Simulation summary

PBE run on Mn2AlAs [P21], (100) surface, 14.1 Å film finished: work function = 4.2 eV
PBEsol run on orthorhombic RuSe2 [Pnnm], (100) surface plane, 4.9 Å thick finished: work function = 4.9 eV
PBE run on monoclinic CSi2 [C2/m], (010) surface plane, 4.8 Å thick finished: work function = 4.6 eV
optB88-vdW run on BiSbSTe2, neutral antimony on the tellurium site (next to 1 Bi and 2 Sb) in a sheet, 20-atom simulation cell (remark: doubtful) finished: work function = 5.4 eV
PBEsol run on graphite (C) [P63/mmc], sheet, 1 layer (remark: doubtful) finished: work function = 4.3 eV; vs experimental value: C (graphene, P63/mmc): work function 4.39 eV (monolayer, threshold X-PEEM)
PBE run on MnP-type PtGe [Pnma], (100) surface, 5.8 Å film finished: work function = 4.9 eV
PBE run on monoclinic HfZrS3Te [Cm], two-dimensional crystal, thickness of 2 layers (remark: doubtful) finished: work function = 5.1 eV
AM05 run on PdTa2S3Se3, sheet (remark: doubtful) finished: work function = 5.3 eV
revPBE run on FeO [P42/mmc], (101) surface, 7.3 Å film (remark: not the ground state) finished: work function = 3.9 eV; vs experimental value: FeO (NaCl type, Fm-3m): work function 3.85 eV
r²SCAN run on orthorhombic Ta3MoCo2 [Fmm2], (110) surface plane, 6.4 Å thick finished: work function = 4.4 eV
PBE run on C2As2Te, two-dimensional crystal finished: work function = 4.6 eV
r²SCAN run on hexagonal TiAl [P-6m2], (11-20) surface plane, 8.5 Å thick finished: work function = 3.4 eV
PBEsol run on monoclinic Fe5Co2Ni3 [P2/m], (110) surface plane, 4.3 Å thick finished: work function = 4.9 eV
vdW-DF-C09 run on cubic Pd [Fm-3m], (110) surface plane, 5.5 Å thick finished: work function = 5.0 eV; vs experimental value: work function 5.2 eV ((110) face)
optB88-vdW run on hexagonal InVC2 [P6_3mc], (10-10) surface plane, 14.8 Å thick finished: work function = 4.9 eV
PBEsol run on monoclinic TiGeSi [C2/c], (001) surface plane, 4.3 Å thick finished: work function = 4.0 eV
PBE run on monoclinic CuF2 [P21/c], (010) surface, 7.0 Å film (remark: doubtful) finished: work function = 7.3 eV
PBEsol run on Sn2SSe [R-3m], (11-20) surface, 6.2 Å film finished: work function = 4.2 eV
PBE run on trigonal TaNbC [P3m1], (11-20) surface plane, 7.8 Å thick finished: work function = 3.5 eV
PBE run on ZrNi, film with its surfaces parallel to the (001) planes, thickness ≈ 8 Å finished: work function = 3.9 eV
PBEsol run on D011 NiAl3, (010) surface plane, 11.1 Å thick finished: work function = 3.9 eV
r²SCAN run on cubic NiSiAs [F-43m], (110) surface plane, 5.9 Å thick finished: work function = 5.0 eV
PBEsol run on TiNiSi2, film with its surfaces parallel to the (001) planes, thickness: approx. 10 Å, indexing: ordered cell, substitution: Ta for outermost Ti finished: work function = 4.1 eV
r²SCAN run on monoclinic Ta2WMo2 [C2/m], (100) surface plane, 19.4 Å thick finished: work function = 4.0 eV
PBEsol+D3 run on Ge2SSe3, two-dimensional crystal (remark: doubtful) finished: work function = 5.4 eV
PBEsol run on hexagonal close-packed Y, (11-20) surface plane, 5.4 Å thick finished: work function = 2.9 eV; vs experimental value: Y (P63/mmc): work function 2.95 eV (zero-temperature intercept of linear fit in T)
BLYP run on orthorhombic BaSi [Cmcm], (100) surface plane, 9.9 Å thick finished: work function = 0.8 eV
LDA run on IrAl, film with its surfaces parallel to the (110) planes, thickness ~11 Å, Pt replacing the outermost Al atoms finished: work function = 6.2 eV
PBEsol run on WVS4, two-dimensional crystal finished: work function = 5.9 eV
PBE run on tetragonal TiAu3 [I4/mmm], (100) surface plane, 8.5 Å thick finished: work function = 4.7 eV
r²SCAN run on orthorhombic MgCd [Pmma], (110) surface plane, 4.1 Å thick finished: work function = 3.7 eV
PBE run on cubic Cu3Ni [Pm-3m], (111) surface plane, 8.2 Å thick finished: work function = 4.9 eV